Q: What does optB88-vdW give for Au1 Ga1 Li2(110) surface (F-43m, no. 216) (8.7 Å thick)?
A: The work function is 4.06 eV.

Q: What does PBE+D3(BJ) give for Ag1 Al3 (P4/mmm, no. 123) ((001) biaxial strain, ε∥ = -1%)?
A: The density of states within about 0.4 eV of the Fermi level is 0.317 states/eV per atom.

Q: What does GGA-PBEsol give for B2 FeTi?
A: The volume is 12.4 Å³ per atom.
As measured, FeTi (Pm-3m) has a volume of 13.18 Å³/atom (diffraction).

Task: estimate the GGA-PBE result for Rh1 Ru5 (Pmm2, no. 25).
Answer: density of states within about 0.4 eV of the Fermi level 0.920 states/eV per atom

Q: What does GGA-PBE give for the (110) surface of half-Heusler LiInSn (F-43m) (11.8 Å film) (remark: doubtful)?
A: The density of states within about 0.2 eV of the Fermi level is 0.104 states/eV per atom.

Q: What does r2SCAN+D3(BJ) give for In1 N2 Sc1 (R-3m, no. 166) (remark: without LO-TO splitting)?
A: The top optical phonon is 609 cm⁻¹.

Task: estimate the vdW-DF2 result for a two-dimensional (2D) nanosheet of Mo2 Re1 S3 Se3 (Cm, no. 8) (1L nanosheet) (remark: doubtful: the average over energy may be far from the value at the Fermi level itself, and can even change the other way).
Answer: density of states within about 0.2 eV of the Fermi level 0.525 states/eV per atom

Task: estimate the HSE result for Ge1 Si2 Sn1 (P-4m2, no. 115).
Answer: computed widest gap near the Fermi level 0.771 eV and computed gap between filled and empty levels 0.771 eV